thortveitite-type Cd₂V₂O₇ / r2SCAN / volume: 14.1 Å³/atom [experimental value: Cd2V2O7 (P-1): volume 12.79 Å³/atom (296 K, diffraction)]
K₂Hg₇ (P3̄m1) / MACE-MPA-0 (machine-learned potential) / volume: 32.2 Å³/atom
Li₂HfWO₆ (R3) / PET-OMat-S (machine-learned potential) / volume: 11.0 Å³/atom
BiSbSeTe₂ (P2/m) / PET-OMat-S+D3(BJ) (machine-learned potential) / volume: 30.7 Å³/atom